Formula	Space group	System	Method	Remark	Result	measured
AuKTe	P6<sub>3</sub>/mmc	-	PBEsol0	-	theoretical widest gap near the Fermi level 0.722 eV; theoretical gap between filled and empty levels 0.722 eV	-
ordered CuSn<sub>0.5</sub>Ge<sub>0.5</sub>O<sub>3</sub>	Pmm2	-	PBEsol+SOC	-	density of states within about 0.4 eV of the Fermi level 0.399 states/eV per atom	-
NbSe<sub>6</sub>Sn<sub>2</sub>Te<sub>2</sub>Zr	Pm	-	MACE-MPA-0 (machine-learned potential)	doubtful: it includes the strain energy of another functional's geometry	energy of mixing from ZrNbSn2Te8 and ZrNbSn2Se8 in the Pm structure 3.587 meV/atom	-
InLa<sub>2</sub>Pd<sub>6</sub>	P-3m1	(10-11) surface, 3.9 Å film	PBEsol	-	surface energy 1.21 J/m²	-
Cu<sub>5</sub>Pt<sub>4</sub>	I4/mmm	-	vdW-DF-C09	-	density of states within about 0.4 eV of the Fermi level 0.763 states/eV per atom	-
ordered CdSnP<sub>0.5</sub>Sb<sub>1.5</sub>	C2	-	HSE06	-	theoretical widest gap near the Fermi level 0.359 eV; theoretical gap between filled and empty levels 0.359 eV	-
IrSiTi	P31m	substitutional Mn impurity at the Ti site (Mn<sub>Ti</sub>), 1 in 9	r2SCAN	-	lattice constant a 6.279 Å; lattice constant c 3.791 Å; mean distance from the doped site to its 15 nearest neighbours 2.922 Å; change in volume per atom -0.245 %	-
LaNiPdSb<sub>2</sub>	P4/nmm	(100) surface, 6.8 Å film	HSE06	-	work function 4.06 eV	-
Cd3Hg2SeTe4	R3m	-	r2SCAN	-	volume 34.0 Å³ per atom	-
FeMn<sub>2</sub>Ni<sub>4</sub>Pt	Cmmm	-	r2SCAN	-	net magnetic moment 1.71 μB per atom	-
Cu<sub>4</sub>Hf<sub>3</sub>Sn<sub>4</sub>	I-42m	neutral Cu vacancy defect (Vac<sub>Cu</sub>), 33-atom cell, from the pure elements	HSE06	doubtful: it includes the strain energy of another functional's geometry	formation energy 1.35 eV	-
Co<sub>2</sub>Hf<sub>5</sub>Sb	Fmmm	-	vdW-DF2	-	density of states within about 0.4 eV of the Fermi level 1.065 states/eV per atom	-
Pt<sub>2</sub>S<sub>2</sub>Se<sub>4</sub>Zr	P3m1	-	rVV10	-	density of states within about 0.4 eV of the Fermi level 0.194 states/eV per atom; shear modulus (Hill average) 27.73 GPa; Young's modulus (Hill average) 69.14 GPa; elastic constant C11 140.8 GPa; elastic constant C12 41.00 GPa; elastic constant C13 22.17 GPa	-
ordered Rb<sub>0.5</sub>Li<sub>0.5</sub>HBr<sub>2</sub>	I222	-	r2SCAN	-	volume 27.3 Å³ per atom	-
AlLa<sub>3</sub>S<sub>7</sub>Ti	P6<sub>3</sub>	substitutional Se impurity at the S site (Se<sub>S</sub>) (site 3 of 3), 1 in 14	PBEsol	-	substitution energy 0.41 eV	-
ClH<sub>2</sub>O<sub>2</sub>Yb	P2<sub>1</sub>/m	(010) surface, 5.3 Å film	r2SCAN	doubtful	theoretical band gap 0.00 eV	-
Co<sub>2</sub>Mo<sub>3</sub>N	P4<sub>1</sub>32	neutral Mo vacancy defect (Vac<sub>Mo</sub>), 24-atom cell	HSE06	-	density of states within about 0.4 eV of the Fermi level 0.394 states/eV per atom; spin polarisation near the Fermi level -10.98 %; net spin moment of the cell 15.28 μB; largest spin moment on one atom 2.060 μB	-
Ta2Mo4B3C	Amm2	-	PET-MAD-S 1.6 (machine-learned potential)	-	shear modulus (Hill average) 142.8 GPa; Young's modulus (Hill average) 361.0 GPa; highest zone-centre vibration of the computed cell 593.4 cm⁻¹; Poisson's ratio (Hill average) 0.264; longitudinal speed of sound in a polycrystal 6.292 km/s; transverse speed of sound in a polycrystal 3.562 km/s	-
Ge<sub>2</sub>SiTi<sub>3</sub>Zr<sub>3</sub>	P-62m	(10-10) surface, 12.1 Å film	r2SCAN	-	surface energy 2.25 J/m²	-
NbSnTi<sub>2</sub>	Fm-3m	substitutional Al impurity at the Sn site (Al<sub>Sn</sub>), 1 in 8	r2SCAN	-	density of states within about 0.4 eV of the Fermi level 0.752 states/eV per atom	-
6R-S<sub>2</sub>Ta	R3m	substitutional Nb impurity at the Ta site (Nb<sub>Ta</sub>) (site 2 of 2), 12.5% Nb	rVV10	doubtful: the cells may differ in a second way, such as a distortion that only some of them made, so their differences needn't come from the stated change	density of states within about 0.4 eV of the Fermi level 0.533 states/eV per atom	-
ordered Hf<sub>2</sub>CSi<sub>0.5</sub>Ge<sub>0.5</sub>	P-6m2	-	MACE-MPA-0 (machine-learned potential)	without LO-TO splitting	highest zone-center phonon frequency 476 cm⁻¹	-
LaPo<sub>2</sub>Y	P4/mmm	-	r2SCAN-L	-	theoretical band gap 0.00 eV	-
Sb<sub>4</sub>Sn<sub>3</sub>	P-43m	neutral Sb vacancy defect (Vac<sub>Sb</sub>), 28-atom cell, Sb-rich	MACE-MPA-0 (machine-learned potential)	-	formation energy -0.26 eV	-
NbW2Mo3	Cmmm	neutral W-on-Mo antisite (next to 4 Mo and 4 W), 36-atom cell, from the pure elements	r2SCAN	-	formation energy -0.05 eV	-
Co<sub>2</sub>FeS<sub>4</sub>	I4<sub>1</sub>/amd	substitutional Cu impurity at the Fe site (Cu<sub>Fe</sub>), 1 in 4	HSE06	doubtful: the cells may be in different spin or electronic states, so their differences needn't come from the stated change	density of states within about 0.4 eV of the Fermi level 0.296 states/eV per atom	-
BiInTe<sub>2</sub>	R-3m	(11-20) surface, 6.7 Å film	v2-sregTM	-	theoretical band gap 0.00 eV	-
AgCd<sub>2</sub>GaSe<sub>4</sub>	I-42m	-	r2SCAN+D3(BJ)	-	theoretical widest gap near the Fermi level 0.926 eV; theoretical gap between filled and empty levels 0.926 eV	AgCd2GaSe4 (Pmn21): band gap 1.7 eV (293 K, optical absorption edge)
CaCu<sub>2</sub>O<sub>3</sub>	Pmmn	(100) surface, 6.1 Å film	PBEsol	-	surface energy 0.82 J/m²	-
TeTi	P4/nmm	neutral Ti-on-Te antisite (Ti<sub>Te</sub>), 32-atom cell	r2SCAN	-	density of states within about 0.4 eV of the Fermi level 0.699 states/eV per atom	-
Ta3Nb5N12	Pm	-	LDA	doubtful: the cells may differ in a second way, such as a distortion that only some of them made, so their differences needn't come from the stated change	density of states within about 0.4 eV of the Fermi level 0.252 states/eV per atom	-
CaPPd	Pmc2<sub>1</sub>	-	r2SCAN	-	volume 19.8 Å³ per atom	-